First-principles data

DFT (PBEsol) run on ordered InP0.5Sb0.5 (#166) finished: enthalpy of formation = -0.01 eV per atom
DFT (PBE) run on ordered Nb0.5Ta0.5Si (#38), (010) face, 6.5 Å film finished: density of electronic states g(E) within roughly 0.2 eV on either side of the Fermi level = 0.530 states/eV per atom
PBE+D3(BJ) run on MgSn5O6 (#25), atomically thin sheet, 2 layers finished: ⟨dNN⟩ = 2.152 Å, thickness between the outermost atoms = 7.210 Å, mean layer spacing = 4.818 Å
SevenNet-0 (machine-learned potential) run on Pb2CdS2Se (#156), Cd-site In (In_Cd), 1 in 4 finished: energy of substitution = -0.03 eV
PBE+D3 run on ordered InTe0.25Se0.5S0.25 (#156), S-site Br (Br_S), 1 in 4 (remark: doubtful) finished: net magnetic moment of the simulation cell (spin only) = 0.002 Bohr magnetons, maximum site-projected spin moment = 0.000 Bohr magnetons
PBE+D3(BJ) run on CdCl2-type cadmium(II) bromide finished: V/N = 29.1 Å³ per atom
DFT (PBEsol) run on Si2C (disilicon carbide) (#227), (001) face, 4.0 Å film (remark: doubtful) finished: density of electronic states g(E) within roughly 0.2 eV on either side of the Fermi level = 0.320 states/eV per atom
rev-vdW-DF2 run on Hf2ZrS4Se2 (C2/m), sheet, 2 layers finished: conduction band minimum below the vacuum level = 5.36 eV
PBE+D3(BJ) run on TiS2 (P-3m1) finished: unit-cell parameter a = 3.360 Å, unit cell dimension c = 5.498 Å, ρ_calc = 3.459 g/cc, ⟨dNN⟩ = 2.410 Å, mean layer spacing = 5.498 Å; vs experimental value: a = 3.405, c = 5.691 Å (C6), density 3.27 g/cm³ (C6)
rSCAN run on GeSiO4 (P21), neutral Si interstitial, 24-atom cell finished: calculated width of the largest electronic gap close to EF = 2.437 eV, calculated energy of the lowest unoccupied state relative to the highest occupied state = 1.862 eV
DFT (PBE) run on BaHfPt2Bi2 (#160) finished: density of electronic states g(E) within roughly 0.4 eV on either side of the Fermi level = 0.315 states/eV per atom
PBE+D3(BJ) run on BiSbSeSTe (#10) finished: V/N = 28.2 Å³ per atom
LDA+U run on O3-potassium chromium disulfide, K-site Na (Na_K), 1 in 7 finished: net magnetic moment of the simulation cell (spin only) = 21 Bohr magnetons, maximum site-projected spin moment = 3.187 Bohr magnetons
PBE+D3(BJ) run on Al8Se5S3 (P3m1), neutral Se vacancy (site 5 of 5), 48-atom cell, from the pure elements finished: E_form = 2.98 eV
r2SCAN meta-GGA run on rock salt niobium monocarbide, neutral vacancy on the Nb sublattice (V_Nb), 32-atom cell, Nb-rich finished: E_form = 4.72 eV
r²SCAN+rVV10+SOC run on PtNiSi2 (#26), (010) face, 5.9 Å film finished: density of electronic states g(E) within roughly 0.2 eV on either side of the Fermi level = 0.612 states/eV per atom
DFT (PBEsol) run on MgCuAl2 (#63), (001) face, 10.6 Å film finished: ⟨dNN⟩ = 2.518 Å, extent of the slab's atomic coordinates along the surface normal = 9.726 Å, min. internuclear distance = 2.457 Å
PBE+U run on MgZnSSe (P3m1), (11-20) surface, 6.1 Å film finished: conduction band minimum below the vacuum level = 3.34 eV
HSE06@PBE run on WMo2S6 (#8), atomically thin sheet, 1 layer finished: calculated bandgap energy = 2.38 eV
MACE-MPA-0 (machine-learned potential) run on gamma-TaNO finished: V/N = 13.9 Å³ per atom; vs experimental value: volume 13.51 Å³/atom (diffraction)
DFT (PBEsol) run on GeTiO4 (#150) finished: V/N = 19.4 Å³ per atom
DFT (PBEsol) run on ordered SrHf0.5Ti0.5O3 (#87), Ti-site Ni (Ni_Ti), 1 in 4 finished: energy of substitution = 8.06 eV
HSE03 run on stannite copper manganese tin sulfide, Cu-site Cd (Cd_Cu), 1 in 8 finished: net magnetic moment of the simulation cell (spin only) = 19.08 Bohr magnetons, maximum site-projected spin moment = 4.125 Bohr magnetons
r2SCAN meta-GGA run on ordered Hf0.5Zr0.5TiNbN3 (#5) finished: V/N = 10.7 Å³ per atom